First-principles data

Q: What does r²SCAN+D4 give for SiAsS (space group P1̄)?
A: The bulk modulus is 23 GPa.

Q: What does r²SCAN+rVV10 give for Cd3In2S6 (space group R3)?
A: The bulk modulus is 37 GPa.

Q: What does r²SCAN+rVV10 give for SnSbTe₃ (space group R3m)?
A: The bulk modulus is 32 GPa.

Task: estimate the r²SCAN+rVV10 result for actinium mononitride (AcN) (space group P6₃mc).
Answer: bulk modulus 81 GPa

Q: What does r²SCAN+rVV10 give for Ca₃SbP (space group Pm3̄m)?
A: The bulk modulus is 42 GPa.

Q: What does DFT (r2SCAN) give for HgCrTeO₆ (space group C2/c)?
A: The bulk modulus is 67 GPa.

Experiment gives LiScSiO4 (Pnma) a bulk modulus of 118 GPa (olivine, single crystal, 300 K, isothermal, K' fixed at 4, high-pressure X-ray diffraction).
Q: What does DFT (r2SCAN) give for LiScSiO4 (space group Pnma)?
A: The bulk modulus is 113 GPa.

Q: What does r²SCAN+rVV10 give for Rb₂HfS₄ (space group Pbca)?
A: The bulk modulus is 25 GPa.

Task: estimate the r²SCAN+rVV10 result for BiTiNbO₆ (space group P1).
Answer: bulk modulus 122 GPa

Task: estimate the DFT (r2SCAN) result for AcH2 (space group Fm-3m).
Answer: bulk modulus 57 GPa

Q: What does DFT (r2SCAN) give for LaY₂Mg₂ (space group I4/mmm)?
A: The bulk modulus is 38 GPa.

Task: estimate the DFT-PBEsol result for Sc₂Ti₂O₇ (space group C2/m).
Answer: bulk modulus 142 GPa

Q: What does r²SCAN+D4 give for TiSeBr (space group P2₁/m)?
A: The bulk modulus is 24 GPa.

Task: estimate the r²SCAN+rVV10 result for In4BiP3 (space group Amm2).
Answer: bulk modulus 58 GPa

Q: What does DFT (r2SCAN) give for Y6N5 (space group C2/m)?
A: The bulk modulus is 138 GPa.

Experiment gives HgSe (F-43m) a bulk modulus of 50 GPa.
Task: estimate the DFT-PBEsol result for tiemannite (mercury(II) selenide).
Answer: bulk modulus 51 GPa

Task: estimate the DFT (r2SCAN) result for La5Si3O13 (space group P63/m).
Answer: bulk modulus 126 GPa

Q: What does r²SCAN+U give for Ba2Mo3O10 (space group C2/m)?
A: The bulk modulus is 104 GPa.

Task: estimate the DFT (r2SCAN) result for Cu₃Sc₃Te₈ (space group R3̄m).
Answer: bulk modulus 55 GPa

Q: What does r²SCAN+rVV10 give for spinel magnesium thioindate?
A: The bulk modulus is 75 GPa.

Task: estimate the DFT (r2SCAN) result for ScZrNi₂SnSb (space group R3m).
Answer: bulk modulus 121 GPa

Q: What does DFT (r2SCAN) give for Hf2GaSi (space group P21/m)?
A: The bulk modulus is 145 GPa.

Task: estimate the r²SCAN+U result for RaNiO₂ (space group Cmcm).
Answer: bulk modulus 81 GPa

Task: estimate the r²SCAN+rVV10 result for Bi5Se8 (space group F-43m).
Answer: bulk modulus 31 GPa

Q: What does DFT (r2SCAN) give for ThAl₂ (space group P6/mmm)?
A: The bulk modulus is 91 GPa.

Task: estimate the r²SCAN+rVV10 result for Li₂SrSiTe₄ (space group I4̄2m).
Answer: bulk modulus 30 GPa

Q: What does r²SCAN+rVV10 give for LaRhSe₃ (space group Pnma)?
A: The bulk modulus is 90 GPa.

Q: What does r²SCAN+rVV10 give for PbHoCuSe₃ (space group Pnma)?
A: The bulk modulus is 57 GPa.

Q: What does DFT (r2SCAN) give for AgHg₂InTe₄ (space group I4̄2m)?
A: The bulk modulus is 41 GPa.

Task: estimate the DFT-PBEsol result for cobalt digermanide (CoGe₂) (space group Cmce).
Answer: bulk modulus 147 GPa

Task: estimate the r²SCAN+rVV10 result for AlSiCN (space group P3m1).
Answer: bulk modulus 219 GPa

In the lab, VO2 (C2/m) shows a bulk modulus of 129.1 GPa (nanostructure, X-ray diffraction in a diamond anvil cell).
Task: estimate the DFT (r2SCAN) result for B-phase vanadium(IV) oxide.
Answer: bulk modulus 171 GPa